Within GFN1-xTB (tight binding), hexagonal ordered Si0.5Ge0.5 [#187] (ε_[11-20] = -1%, uniaxial) (remark: without LO-TO splitting) is found to have a highest-frequency Γ mode without LO–TO splitting of 382 cm⁻¹. When Si0.5Ge0.5 (diamond-type random alloy, Fd-3m) is measured, the highest zone-centre phonon is 490 cm⁻¹ (film, 300 K, Raman scattering).

Within MACE-MPA-0 (machine-learned potential), orthorhombic Cu2AlSb [#31] (remark: without LO-TO splitting) is found to have a highest-frequency Γ mode without LO–TO splitting of 264 cm⁻¹.

hexagonal ordered GaTe0.5Se0.5 [#187] (ε_[1-100] = +1.6%, uniaxial) was studied in SevenNet-0+D3(BJ) (machine-learned potential) (remark: without LO-TO splitting), where its highest-frequency Γ mode without LO–TO splitting equals 277 cm⁻¹.

Within PET-OMAD-S+D3(BJ) (machine-learned potential), WZ InP (biaxially strained by +1% in the (0001) plane) (remark: without LO-TO splitting) is found to have a highest-frequency Γ mode without LO–TO splitting of 335 cm⁻¹. When InP (F-43m) is measured, the highest zone-centre phonon is 304 cm⁻¹ (at room temperature, by Raman scattering, on a single crystal).

Within PBEsol, tetragonal BiAsO4 [#82] (0.5 GPa) (remark: without LO-TO splitting) is found to have a highest-frequency Γ mode without LO–TO splitting of 811 cm⁻¹.

antifluorite Mg2Pb (biaxially strained by +1.5% in the (001) plane) was studied in PBE (remark: without LO-TO splitting), where its highest-frequency Γ mode without LO–TO splitting equals 198 cm⁻¹.

Within PBE+D3(BJ), tetragonal PbF4 [#139] (with the lattice vectors of SnF4) (remark: without LO-TO splitting) is found to have a highest-frequency Γ mode without LO–TO splitting of 616 cm⁻¹.

Within TPSS, CsCl-type ScRu (12 GPa) (remark: without LO-TO splitting) is found to have a highest-frequency Γ mode without LO–TO splitting of 251 cm⁻¹.

hexagonal Mg2SbBr [#187] was studied in PET-OMat-S (machine-learned potential) (remark: without LO-TO splitting), where its highest-frequency Γ mode without LO–TO splitting equals 232 cm⁻¹.

Within PBE+D3(BJ), wurtzite AlN (biaxially strained by +2.4% in the (11-20) plane) (remark: without LO-TO splitting) is found to have a highest-frequency Γ mode without LO–TO splitting of 691 cm⁻¹. Experiment gives AlN (F-43m) a highest zone-centre phonon of 646 cm⁻¹ (film, infrared spectroscopic ellipsometry).

hexagonal ordered W0.25Mo0.75S2 [#187] ((0001)-plane biaxial strain: +2%, cell clamped out of plane) was studied in PBE+D3(BJ) (remark: without LO-TO splitting), where its highest-frequency Γ mode without LO–TO splitting equals 459 cm⁻¹.

A-type Y2O3 [#164] ((10-10)-plane biaxial strain: +2%, cell clamped out of plane) was studied in CHGNet 0.3.0 (machine-learned potential) (remark: without LO-TO splitting), where its highest-frequency Γ mode without LO–TO splitting equals 442 cm⁻¹. Experimentally, unstrained Y2O3 (Ia-3) has a highest zone-centre phonon of 592 cm⁻¹ (powder, Raman).

L10 NiCu (biaxially strained by +4.5% in the (100) plane) was studied in PBE (remark: without LO-TO splitting), where its highest-frequency Γ mode without LO–TO splitting equals 226 cm⁻¹.

Within MACE-MPA-0 (machine-learned potential), a sheet of WMoTe4 (remark: without LO-TO splitting) is found to have a highest-frequency Γ mode without LO–TO splitting of 252 cm⁻¹.

Li6CTe [P-6m2] was studied in PBE (remark: without LO-TO splitting), where its highest-frequency Γ mode without LO–TO splitting equals 533 cm⁻¹.

hexagonal Li3P [P63/mmc] (+1% biaxial strain in the (11-20) plane) was studied in PBE (remark: without LO-TO splitting), where its highest-frequency Γ mode without LO–TO splitting equals 469 cm⁻¹.